Calculated properties

| compound | space group | system | functional | remark | net spin moment [μB/atom] | experiment |
|---|---|---|---|---|---|---|
| NiRu | P4/mmm | on the lattice of NiFe | WC | - | 0.00 | - |
| RbInCuN2 | P-4m2 | - | PBE+D2 | - | 0.00 | - |
| Fe3Sn | Fm-3m | - | PBE | - | 1.65 | Fe3Sn (P63/mmc): saturation moment per atom = 1.7 μB (single crystal, 2 K, SQUID magnetometry) |
| GdPtHgAg | F-43m | - | PBEsol | - | 1.78 | - |
| NiO | R-3m | +3.6% shear strain between [1-100] and [0001] | PBEsol | - | 0.00 | - |
| Li4Mn3CoO8 | P2 | - | PBE+U | - | 0.25 | - |
| CdMnPI | Cm | +2% (001) biaxial strain, out-of-plane dimension fixed | LDA | - | 0.00 | - |
| Cs2Co3HfF12 | R-3m | - | r2SCAN | - | 0.17 | - |
| Bi2RuFeO6 | Cm | - | revTPSS | - | 0.58 | - |
| VTe2 | - | sheet | PBE | doubtful | 0.24 | - |
| trirutile-type NiTa2O6 | - | FM | r2SCAN0 | - | 0.22 | - |
| cubic SrRuO3 | Pm-3m | at 2.5 GPa | HSE06 | - | 0.40 | SrRuO3 (orthorhombic perovskite, Pnma) at ambient pressure: saturation moment per atom = 0.28 μB |